DFT results

Calculations on the (001) surface plane of Ag4SiO4 in P42/n (4.6 Å thick film) with SevenNet-l3i5 (machine-learned potential) yield a surface energy σ of 0.5 J/m2.

With HSE06+D3(BJ), we obtain for Al2In13Ga9Se24 in P3 (distant pair) (remark: doubtful: it includes the strain energy of another functional's geometry) an energy of the pair relative to the two isolated defects of -0.079 eV.

Calculations on HfZr3V4C6N2 in Pm with DFT-HSE06 yield an atomic volume of 10 Å^3/atom.

With N12, we obtain for the (001) surface of GeSi2 in Pmna (5.5 Å film, hydrogen-capped) an EA of 2.9 eV.

Calculations on the (10-10) surface plane of Nb4V2C3 in P31m (18.2 Å thick film) with DFT-r2SCAN yield a mean NN distance of 2.078 Å, a separation of the film's two opposite outermost atomic planes of 16.81 Å and a shortest interatomic distance of 1.949 Å.

With DFT-HSE06, we obtain for La3Al4Ge2 in C2/m a N(E) within ~0.4 eV of E_F of 0.294 states/eV per atom.

With HISS, we obtain for ZrTi2Pt4Si4 in Imm2 an atomic volume of 15 Å^3/atom.

With r2SCAN+SOC, we obtain for Ag substituting for Au in AuCu2 in I4/mmm (20% Ag) a N(E) within ~0.4 eV of E_F of 0.278 states/eV per atom.

With DFT-PBEsol, we obtain for PbCd3S4 in Cm (remark: doubtful) an orientationally averaged effective hole mass (harmonic average) of 0.776 m0.

Calculations on the Ge_C defect in Y2CI2 in R-3m (1/7 substitution) with r2SCAN+rVV10 yield a substitutional energy of -0.5 eV.

With DFT-r2SCAN, we obtain for the (001) surface plane of Sn3Se4 in C2/m (6.2 Å thick film) a calculated minimum direct band gap of 1.233 eV.

Calculations on La2YLu3O9 in P3m1 with TASK yield a calculated largest eigenvalue gap in the neighborhood of the Fermi level of 5.284 eV and a calculated gap between the highest occupied and lowest unoccupied levels of 5.284 eV.

With SG4, we obtain for phi-AgIn2 in I4/mcm an atomic volume of 22 Å^3/atom. In experiments on AgIn2 (I4/mcm), the volume is 22.17 Å³/atom (diffraction).

With DFT-HSE06, we obtain for the Sb_P defect in Be2PN3 in Cmc21 (1/6 substitution) a calculated largest eigenvalue gap in the neighborhood of the Fermi level of 5.575 eV and a calculated gap between the highest occupied and lowest unoccupied levels of 5.575 eV.

With DFT-PBEsol, we obtain for the Co_Al[0] defect (11-fold site) in TiCoAl5 in P4/mmm (28 atoms per supercell, pure elements as reference) a defect formation energy of 0.5 eV.

With r2SCAN+rVV10, we obtain for the In_Zn defect in MnZnTi2O6 in R3 (1/4 substitution) a substitutional energy of 1.2 eV.

With DFT-r2SCAN, we obtain for Ag2CoSn3Se8 in R-3m a N(E) within ~0.4 eV of E_F of 0.188 states/eV per atom, a spin polarization near the Fermi level of 67.15 % and a max. atomic spin moment m_s of 1.096 μ_B.

Calculations on Pb6SnTe7 in P1 with DFT-r2SCAN yield a lattice parameter a of 10.43 Å, a b-axis length of 10.33 Å and a length of lattice vector c of 10.34 Å.

Calculations on the Ti_Nb defect (7-fold site) in Nb5Se4 in I4/m (1/15 substitution) with DFT-PBEsol yield a substitutional energy of -0.9 eV.

With OFR2, we obtain for the Pd_Mo defect in body-centered cubic Mo (1/32 substitution) (remark: doubtful) a N(E) within ~0.4 eV of E_F of 0.690 states/eV per atom.

Calculations on LiSbS in P21/m with DFT-HSE06 yield an atomic volume of 23 Å^3/atom.

With DFT-r2SCAN, we obtain for Mo2WAl3O12 in C2/m a ΔE_f of -2.7 eV atom⁻¹.

Calculations on the (100) surface plane of Rh2Ge in Pnma (8.1 Å thick film) with DFT-PBEsol yield a vacuum work function of 4.6 eV.

Calculations on a (100) slab of MgScZr (roughly 8 Å in thickness, outermost Mg sites occupied by Li) with DFT (LDA) yield a N(E) within ~0.2 eV of E_F of 1.058 states/eV per atom.